formula & space group & case & measured & theory & volume [A^3/atom] \\
\hline
potassium rhodium telluride KRhTe$_{2}$ & R$\bar{3}$m & - & - & r²SCAN & 28.2 \\
CsB3S5 & C2 & - & - & GGA-PBE & 24.9 \\
Ca3BiCl3 & Pm-3m & - & - & GGA-PBE & 31.5 \\
Pb2Zn(BO3)2 & C2 & no spin & - & r²SCAN+rVV10 & 11.7 \\
Rb2Na3(N3)5 & C2/m & - & - & r²SCAN & 16.9 \\
Cu$_{2}$BaGeS$_{4}$ & I$\bar{4}$2m & - & Cu2BaGeS4 (P31): volume = 21.65 Å³/atom (diffraction) & r²SCAN & 21.4 \\
manganese iron selenide Mn$_{3}$Fe$_{2}$Se$_{6}$ & Pmm2 & - & - & r²SCAN & 25.1 \\
hafnium nitride Hf$_{2}$N & P4$_{2}$/mnm & - & - & r²SCAN & 15.4 \\
HgSiTe$_{3}$ & C2/m & - & - & vdW-DF3-opt2 & 32.6 \\
NiB$_{2}$O$_{4}$ & C2 & - & - & r²SCAN+U & 8.2 \\
MgBiO$_{2}$Cl & Amm2 & - & - & r²SCAN+rVV10 & 16.9 \\
Sr2Fe2O5 & Ima2 & - & volume = 13.57 Å³/atom (diffraction) & r²SCAN+U & 13.6 \\
scandium tungsten boride ScW$_{3}$B$_{4}$ & Pmm2 & - & - & r²SCAN & 10.8 \\
LiSe$_{2}$Sm & P$\bar{3}$m1 & - & - & r²SCAN+rVV10 & 24.2 \\
yttrium magnesium scandium selenide YMgScSe$_{4}$ & Imma & - & - & r²SCAN & 26.5 \\
LiSbS$_{2}$ & Pna2$_{1}$ & - & - & r²SCAN & 21.9 \\